Calculated properties

| Formula | Symmetry | Case | Method | Remark | Result | experiment |
|---|---|---|---|---|---|---|
| (010)-oriented orthorhombic cadmium orthosilicate surface | Pbam | 9.7 Å film | DFT-r2SCAN | - | ionization energy 5.36 eV | - |
| tetragonal AlGa₂PAs₂ | I4̄m2 | Al_Ga× center, 30-atom cell, from the pure elements | DFT-r2SCAN | doubtful: it includes the strain energy of another functional's geometry | ΔEf -0.42 eV | - |
| (110)-oriented B1 calcium telluride surface | - | 6.7 Å film | revPBE | doubtful: it includes the strain energy of another functional's geometry | surface formation energy 0.56 J m⁻² | - |
| moissanite-6H (silicon carbide) | - | V_C× center (site 1 of 3), 48-atom cell, Si-rich | DFT-PBE | - | ΔEf 3.53 eV | - |
| (112̄0)-oriented hexagonal WHfN₂ surface | P6̄m2 | 7.3 Å film | DFT-PBEsol | - | WF 4.25 eV | - |
| IrCo3Si4 | R3 | - | r2SCAN+rVV10 | - | elastic modulus C33 439.5 GPa; elastic modulus C44 110.0 GPa; isotropic Poisson ratio (VRH) 0.308 | - |
| rhombohedral Si₅CGe₄ | R3m | Al_Si center (site 2 of 5), 1 in 15 | DFT-PBE | doubtful: it includes the strain energy of another functional's geometry | substitution energy E_sub 0.39 eV | - |
| cubic NiVSi | F4̄3m | Ni_Si× center, 24-atom cell, from the pure elements | PET-OMat-S (machine-learned potential) | - | ΔEf 0.97 eV | - |
| monoclinic sodium azide | - | - | HSE06@PBE | - | calculated minimum vertical band gap 5.674 eV | - |
| triclinic ordered Hf₀.₇₅Zr₀.₂₅O₂ | P1 | - | DFT-HSE06 | - | calculated bandgap energy 5.45 eV | - |
| SnSi2S2O4 | P1 | - | PBE+D3 | doubtful | electron band mass 0.56 m_0 | - |
| β-MnO2 | P42/mnm | neutral O vacancy, 24-atom cell | DFT-PBEsol | - | average DOS within approximately ±0.4 eV of the Fermi level 0.329 states/eV per atom; DOS spin polarization near EF -4.29 %; net spin magnetization integrated over the cell 0.172 μB; maximum local spin moment 2.987 μB | - |
| TaAs | P-6m2 | (11-20) surface, 6.8 Å film | DFT-PBE | doubtful: it includes the strain energy of another functional's geometry | surface formation energy 1.94 J m⁻² | - |
| Heusler Co2MnGa | Fm-3m | - | DFT-PBEsol | - | average DOS within approximately ±0.4 eV of the Fermi level 0.674 states/eV per atom; DOS spin polarization near EF 54.24 %; maximum local spin moment 2.739 μB | ordered moment 3 μB (L21, for Mn) |
| PbGe | F-43m | neutral Pb vacancy, 32-atom cell, Pb-rich | DFT-r2SCAN | doubtful: it includes the strain energy of another functional's geometry | ΔEf 2.70 eV | - |
| triclinic ordered Sn₀.₅Ge₀.₂₅Si₀.₂₅O₂ | P1̄ | - | DFT-PBEsol | - | direction-averaged hole mass mh (harmonic mean) 1.419 m_0; GH 117.8 GPa; Hill-averaged Young's modulus 298.4 GPa; highest phonon frequency at q = 0 for the cell used in the calculation 793.8 cm-1; energy relative to the composition-weighted average of Ge₃SiO₈ and Sn₃SiO₈ in their C2/m forms 12.12 meV atom⁻¹ | - |
| scheelite-type YVO4 | I41/a | (001) surface, 8.3 Å film | DFT-r2SCAN | - | mean NN distance 1.816 angstrom; z_max − z_min of the slab's atomic positions 7.382 angstrom; separation of the closest pair of atoms 1.698 angstrom | - |
| TiSiGe | F222 | - | DFT-PBE | - | average volume per atom 15.2 Å³/atom | - |
| W₂RuZr₃Si₃ | - | (010) thin film, about 12 Å thick ({10-10} on the underlying hexagonal axes) | DFT-r2SCAN | - | calculated bandgap energy 0.00 eV | - |
| HfZr3Se8 | P-3m1 | sheet, 1 layer | rev-vdW-DF2 | - | direction-averaged hole mass mh (harmonic mean) 0.171 m_0 | - |
| (001)-oriented orthorhombic NbTi₂N₃ surface | Immm | 4.6 Å film | DFT-PBE | - | mean NN distance 2.089 angstrom; z_max − z_min of the slab's atomic positions 3.036 angstrom; separation of the closest pair of atoms 2.029 angstrom | - |
| tetragonal ordered Al₀.₅Ga₀.₅As | P4/mmm | - | GFN1-xTB (tight binding) | - | GH 27.34 GPa; Hill-averaged Young's modulus 73.50 GPa; energy relative to the composition-weighted average of AlAs and GaAs in their Fm3̄m forms -15.84 meV atom⁻¹ | - |
| TaW | Cmmm | - | AM05+SOC | - | average DOS within approximately ±0.4 eV of the Fermi level 0.708 states/eV per atom | - |
| monoclinic ordered In₀.₈Ga₀.₂As₀.₂P₀.₂Sb₀.₆ | Cm | - | PW91 | doubtful: it includes the strain energy of another functional's geometry | formation energy per atom -0.17 eV/atom | - |
| tetragonal ordered InP₀.₂₅As₀.₇₅ | I4̄2m | V_As× center (site 2 of 2), 32-atom cell, from the pure elements | PET-OMAD-S (machine-learned potential) | - | ΔEf 2.25 eV | - |
| (100)-oriented orthorhombic ordered Cd₀.₈Zn₀.₂Te surface | Imm2 | 4.6 Å film | DFT-PBE | - | electron affinity χ 3.41 eV | - |
| monoclinic ordered Mg₀.₅Cd₀.₂₅Zn₀.₂₅O | Pm | - | DFT-PBEsol | - | average high-frequency dielectric constant 4.062; long-wavelength index of refraction (isotropic average) 2.015 | - |
| rhombohedral PdPtK₄ | R3̄m | - | vdW-DF | - | direction-averaged hole mass mh (harmonic mean) 1.519 m_0 | - |
| CsPbICl2 | P4/mmm | - | rSCAN | doubtful: it includes the strain energy of another functional's geometry | formation energy per atom -1.57 eV/atom | - |
| ZrTiO4 | Pmc21 | - | MACE-MPA-0 (machine-learned potential) | doubtful | formation energy per atom -3.29 eV/atom | ZrTiO4 (alloy, Pbcn): formation enthalpy -3.496 eV/atom (298.15 K, oxide-melt solution calorimetry) |
| (0001)-oriented α-quartz germanium dioxide surface | - | 5.7 Å film | DFT-PBEsol | - | electron affinity χ 6.06 eV | - |
| Se | P3121 | Br substituting for Se, 1 in 27 | PET-OMAD-S+D3(BJ) (machine-learned potential) | - | substitution energy E_sub 0.02 eV | - |